First-principles data

compound & space group & case & functional & remark & result & experimental value \\
\hline
MgIn$_{2}$HfO$_{6}$ & P$\bar{3}$m1 & +1.5% uniaxial strain along [11-20] & DFT (PBEsol) & without LO-TO splitting & highest zone-center phonon frequency 664 cm⁻¹ & - \\
VSeTe & - & nanosheet, +1% uniaxial strain along a shortest lattice vector & DFT (PBE) & - & ionization potential 5.25 eV & - \\
Sb2Te3 & Pnma & +3% biaxial strain in the (100) plane & PET-OMat-S+D3(BJ) (machine-learned potential) & - & volume 32.8 Å³ per atom & unstrained Sb2Te3 (R-3m): volume 31.24 Å³/atom (diffraction) \\
ordered In$_{0.5}$Ga$_{0.5}$AlSe$_{3}$ & R3 & +2.25% shear strain between [0001] and [1-100] & HSE06@PBE & - & calculated smallest direct gap 1.118 eV & - \\
PdFe & R-3m & - & DFT (PBEsol) & - & net magnetic moment 1.56 μB per atom & Fe0.5Pd0.5 (alloy, Fm-3m): saturation moment per atom 1.604 μB \\
AlCl3 & - & atomically thin sheet & DFT (PBEsol) & doubtful & hole mass (harmonic mean over directions) 1.892 m_e & - \\
In2Ga3N5 & R3m & - & DFT (r2SCAN) & - & lattice constant a 3.322 Å; lattice constant c 41.07 Å; density 6.460 g/cm³; mean distance to the nearest neighbour 1.995 Å & - \\
PtGeAs & F$\bar{4}$3m & - & DFT (r2SCAN) & - & volume 18.6 Å³ per atom & - \\
K$_{3}$LiFe$_{2}$F$_{9}$ & P4/mmm & - & PBE+U & - & formation energy -2.86 eV per atom & - \\
In$_{5}$Al$_{2}$P$_{4}$As$_{3}$ & R3m & - & PET-OMat-S (machine-learned potential) & - & shear modulus (Hill average) 30.75 GPa; Young's modulus (Hill average) 78.48 GPa; elastic constant C11 103.6 GPa; elastic constant C12 37.24 GPa; elastic constant C13 32.01 GPa; elastic constant C33 116.4 GPa & - \\
AlNbC$_{2}$ & P$\bar{6}$ & - & DFT (r2SCAN) & - & formation energy 0.36 eV per atom & - \\
BiAsSe$_{2}$Te & R3m & - & PET-MAD-S 1.6+D3(BJ) (machine-learned potential) & - & elastic constant C44 22.40 GPa; Poisson's ratio (Hill average) 0.261 & - \\
SiGe & Pmma & at 3 GPa & DFT (PBEsol) & - & lattice constant a 3.882 Å; lattice constant b 3.893 Å; lattice constant c 5.486 Å; density 4.035 g/cm³; mean distance to the nearest neighbour 2.361 Å; shortest distance from Si to its first shell of neighbours 2.342 Å & - \\
Ba$_{2}$VGa$_{3}$O$_{8}$ & P2$_{1}$ & - & PBE+U & - & volume 16.6 Å³ per atom & - \\
α-aluminum(III) oxide & - & - & PET-OMat-S+D3(BJ) (machine-learned potential) & - & volume 8.6 Å³ per atom & volume 8.47 Å³/atom (diffraction) \\
Li2HfMoO6 & C2 & -2.4% biaxial strain in the (010) plane, other dimensions held & PBE0@PBE & - & calculated smallest direct gap 5.171 eV & - \\
double perovskite Na$_{2}$LiAlH$_{6}$ & - & +1% uniaxial strain along [110] & DFT (r2SCAN) & - & mean electron effective mass 0.53 electron masses & - \\
PbAs2S4 & Pnma & at 2 GPa & DFT (PBE) & - & lattice constant a 9.054 Å; lattice constant b 3.728 Å; lattice constant c 18.10 Å; density 5.277 g/cm³; mean distance to the nearest neighbour 2.444 Å; shortest distance from S to its first shell of neighbours 2.293 Å & PbAs2S4 (Pnma): a = 7.89, b = 4.19, c = 19.62 Å (diffraction, on the paper's own axes); PbAs2S4 (sartorite, P21/c) at ambient pressure: density 5.05 g/cm³ \\
orthorhombic zinc silicon nitride & - & -1% uniaxial strain along [001] & DFT (PBEsol) & - & longest distance from Zn to its first shell of neighbours 2.041 Å; mean transverse strain 0.215 % & - \\
CaH2GeO4 & I-42d & - & vdW-DF-cx & - & mean electron effective mass 0.43 electron masses & - \\
ordered MgGa$_{0.5}$Al$_{1.5}$O$_{4}$ & C2/m & -2.4% biaxial strain in the (100) plane & DFT (PBE) & - & lattice constant a 10.07 Å; lattice constant b 5.619 Å; lattice constant c 5.702 Å; density 4.068 g/cm³; mean distance to the nearest neighbour 1.853 Å; shortest distance from Ga to its first shell of neighbours 1.985 Å & - \\
AgLiTa$_{2}$O$_{6}$ & Cmmm & - & GLLB-SC & - & calculated band gap 4.02 eV & - \\
8H-zinc monosulfide & - & -1.5% biaxial strain in the (10-10) plane & Stillinger-Weber (force field) & - & energy relative to the unstrained cell 3.055 meV/atom; mean in-plane stress, positive in tension -1.783 GPa & - \\
BiIn$_{3}$O$_{6}$ & R3 & - & DFT (PBEsol) & - & volume 13.6 Å³ per atom & - \\